Simulation summary

According to DFT-r2SCAN, trigonal magnesium germanium diphosphide (space group P3m1, #156) (remark: doubtful) has a DOS near E$_F$ (about ±0.2 eV) of 0.097 states/eV per atom.
At the DFT-r2SCAN level, rock-salt scandium monoantimonide (at 3 GPa) shows a DOS near E$_F$ (about ±0.2 eV) of 0.147 states/eV per atom, a direction-averaged Drude plasma frequency of 2.841 eV and a directionally averaged resistivity–mean free path product of 44.58 10⁻¹⁶ Ω m².
According to DFT-PBE, trigonal Hf$_2$NbCN$_2$ (space group P3m1, #156) has a DOS near E$_F$ (about ±0.2 eV) of 0.291 states/eV per atom.
At the WC level, cubic LiCu$_2$Si (space group Fm$\bar{3}$m, #225) shows a DOS near E$_F$ (about ±0.2 eV) of 0.223 states/eV per atom and a ⟨v$_F$⟩ of 10.68 10⁵ m/s.
According to optB88-vdW, hexagonal PtSb (space group P6$_3$/mmc, #194) (on the lattice of NiSb) has a DOS near E$_F$ (about ±0.2 eV) of 0.346 states/eV per atom and a ⟨v$_F$⟩ of 8.736 10⁵ m/s.
According to DFT-PBEsol, perovskite Ti$_3$AlC (-2.25% biaxial strain in the (001) plane, other dimensions held) has a DOS near E$_F$ (about ±0.2 eV) of 0.559 states/eV per atom, a direction-averaged Drude plasma frequency of 3.220 eV, an unscreened plasma energy in the basal plane of 3.114 eV, a c-axis unscreened plasma energy of 3.422 eV, a directionally averaged resistivity–mean free path product of 15.50 10⁻¹⁶ Ω m² and an in-plane ρλ product of 16.45 10⁻¹⁶ Ω m².
At the DFT-PBEsol level, epsilon-titanium(II) hydride (space group I4/mmm, #139) (at 6 GPa) shows a DOS near E$_F$ (about ±0.2 eV) of 0.331 states/eV per atom, a shear modulus (VRH average) of 32.56 GPa, a Hill-averaged Young's modulus of 91.92 GPa, a stiffness matrix element C11 of 276.8 GPa, a stiffness matrix element C12 of 125.1 GPa and a stiffness matrix element C13 of 145.0 GPa.
According to DFT-PBE, rock-salt lanthanum monoselenide (space group Fm$\bar{3}$m, #225) (+1% biaxial strain in the (001) plane) has a DOS near E$_F$ (about ±0.2 eV) of 0.629 states/eV per atom, a ⟨v$_F$⟩ of 6.608 10⁵ m/s, a strain energy of 3.118 meV/atom and an average in-plane stress (tensile positive) of 1.724 GPa.
At the DFT-r2SCAN level, rock-salt TaC (space group Fm-3m) (+1.6% biaxial strain in the (001) plane) shows a DOS near E$_F$ (about ±0.2 eV) of 0.312 states/eV per atom, a ⟨v$_F$⟩ of 9.768 10⁵ m/s, a direction-averaged Drude plasma frequency of 8.288 eV, an unscreened plasma energy in the basal plane of 8.242 eV, a c-axis unscreened plasma energy of 8.378 eV and a directionally averaged resistivity–mean free path product of 7.112 10⁻¹⁶ Ω m². Measurements on unstrained TaC (Fm-3m) find a plasma energy of 7.9 eV (fit to optical phase data).
According to DFT-PBEsol, FeB-type titanium monoboride has a DOS near E$_F$ (about ±0.2 eV) of 0.500 states/eV per atom, a shear modulus (VRH average) of 199.8 GPa, a Hill-averaged Young's modulus of 459.3 GPa, an isotropic Poisson ratio (VRH) of 0.149, a polycrystalline P-wave velocity of 10.17 km s⁻¹ and a shear sound speed (polycrystalline) of 6.532 km s⁻¹. Experiment gives it a Young's modulus of 371 GPa.
According to DFT-PBEsol, L11 PtCu (space group R$\bar{3}$m, #166) (remark: doubtful) has a DOS near E$_F$ (about ±0.2 eV) of 0.424 states/eV per atom.
At the revPBE level, rutile-type osmium(IV) oxide (+1% biaxial strain in the (001) plane) shows a DOS near E$_F$ (about ±0.2 eV) of 0.508 states/eV per atom.
According to DFT-PBEsol, cubic SbIn (space group Pm$\bar{3}$m, #221) (on the lattice of RhIn) has a DOS near E$_F$ (about ±0.2 eV) of 0.393 states/eV per atom, a ⟨v$_F$⟩ of 16.59 10⁵ m/s, a direction-averaged Drude plasma frequency of 14.64 eV and a directionally averaged resistivity–mean free path product of 4.277 10⁻¹⁶ Ω m².
According to TPSS, Ti2RuCu (space group P4/mmm) has a DOS near E$_F$ (about ±0.2 eV) of 0.953 states/eV per atom and a ⟨v$_F$⟩ of 2.685 10⁵ m/s.
According to DFT-PBEsol, rock-salt zirconium(IV) carbide (space group Fm$\bar{3}$m, #225) has a DOS near E$_F$ (about ±0.2 eV) of 0.157 states/eV per atom, a ⟨v$_F$⟩ of 5.510 10⁵ m/s, a shear modulus (VRH average) of 168.6 GPa, a Hill-averaged Young's modulus of 408.7 GPa, a stiffness matrix element C11 of 496.7 GPa and a stiffness matrix element C12 of 106.5 GPa. In experiments on it, the shear modulus is 172 GPa (single crystal, 298 K), the Young's modulus is 400 GPa (298 K), the C11 is 470 GPa (roughly, at room temperature, from phonon dispersion curves) and the C12 is 100 GPa (roughly, at room temperature, from phonon dispersion curves).
According to LDA (VWN), tetragonal TiMo$_2$Al (space group P4/mmm, #123) has a DOS near E$_F$ (about ±0.2 eV) of 0.707 states/eV per atom and a ⟨v$_F$⟩ of 3.883 10⁵ m/s.